La3AuS6 (space group P-1, triclinic) by PBEsol -> volume 25 Å³ per atom
SrHgSn (space group P6_3mc, hexagonal) by BEEF-vdW -> volume 31 Å³ per atom
MgInGaO4 (space group R3m, rhombohedral), -1% (0001) biaxial strain by SevenNet-l3i5 (machine-learned potential) -> volume 12 Å³ per atom
ScRh2Pt (space group P4/mmm, tetragonal) by r²SCAN -> volume 15 Å³ per atom
CdZn3SSe3 (space group P3m1) by r2SCAN+D4 -> volume 23 Å³ per atom
Y2TeSe (space group R3m, rhombohedral), uniaxial strain ε = -1.5% along [11-20] by r²SCAN -> volume 26 Å³ per atom
MgZn4S5 (space group R3m) by LDA -> volume 20 Å³ per atom
CdV2O4 (space group Fd-3m, cubic) by r²SCAN (remark: not the ground state) -> volume 12 Å³ per atom [experimental value: volume = 11.74 Å³/atom (diffraction)]
tetragonal CsAgCl2 by r²SCAN -> volume 32 Å³ per atom [experimental value: CsAgCl2 (Cmcm): volume = 29.84 Å³/atom (diffraction)]
HfV3P2 (space group I4mm, tetragonal) by HSE06 -> volume 14 Å³ per atom
4H-ZnS (space group P6_3mc, hexagonal), pressure: 7.5 GPa by r²SCAN -> volume 18 Å³ per atom [experimental value: ZnS (4-layer polytype, P63mc) at ambient pressure: volume = 19.81 Å³/atom (diffraction)]
SrAlGaPo4 (space group I222, orthorhombic) by r²SCAN -> volume 36 Å³ per atom
Sc2MoZn (space group P4/mmm, tetragonal) by r²SCAN -> volume 18 Å³ per atom
Y3LuZr2P6 (space group Amm2) by PBEsol (remark: doubtful: it relaxed to a cell whose proportions differ from the given one's by over 8%) -> volume 20 Å³ per atom
ZrTaNb4N6 (space group P-6m2, hexagonal) by LDA -> volume 11 Å³ per atom
MoGeSi (space group I4mm, tetragonal) by PET-OMAD-S (machine-learned potential) -> volume 14 Å³ per atom
MgHgZn2Se4 (space group P-4m2), -4.5% biaxial strain in the (001) plane by PET-OMat-S (machine-learned potential) -> volume 25 Å³ per atom
Cd2SSe (space group P-4m2), +4.5% biaxial strain in the (110) plane by r²SCAN -> volume 28 Å³ per atom
A15 Nb3Au, +3% (111) biaxial strain by LDA -> volume 18 Å³ per atom [experimental value: unstrained Nb3Au (Pm-3n): volume = 17.73 Å³/atom (diffraction)]
MgRu2Ge2 (space group I4/mmm, tetragonal) by LDA -> volume 16 Å³ per atom
RbBrCl2 (space group R-3m) by PBEsol -> volume 30 Å³ per atom
ScGaAl2N4 (space group R3m), +2.25% biaxial strain in the (0001) plane by LDA -> volume 12 Å³ per atom
WPtRh (space group P4/nmm, tetragonal) by PBEsol -> volume 15 Å³ per atom
YPd2Al (space group P6_3/mmc, hexagonal), pressure: 9 GPa by HSE06 -> volume 17 Å³ per atom
CaIrPtO6 (space group P312, trigonal) by PBEsol -> volume 13 Å³ per atom
Ba3NiO4 (space group R-3c, rhombohedral), uniaxial strain ε = -2.4% along [11-20] by MACE-MPA-0+D3(BJ) (machine-learned potential) -> volume 19 Å³ per atom
CdAlSbSe (space group R3m), -2% biaxial strain in the (0001) plane by MS2 -> volume 28 Å³ per atom
NaBaAs (space group P63/mmc) by PBEsol -> volume 30 Å³ per atom
NbAgCo4 (space group F-43m) by r²SCAN (remark: doubtful) -> volume 13 Å³ per atom
CaS2O6 (space group R3) by SCAN+rVV10 -> volume 16 Å³ per atom
Cd3HgS2Se2 (space group R3m) by r²SCAN -> volume 27 Å³ per atom
Nb2VSi2 (space group P4/mbm, tetragonal) by MS-PBEl -> volume 15 Å³ per atom